DFT results

vacancy-ordered double perovskite cesium tellurium chloride in Fm-3m by HSE06 → theoretical band gap 3.59 eV; vs observed: optical gap 2.51 eV (powder, optical absorption edge)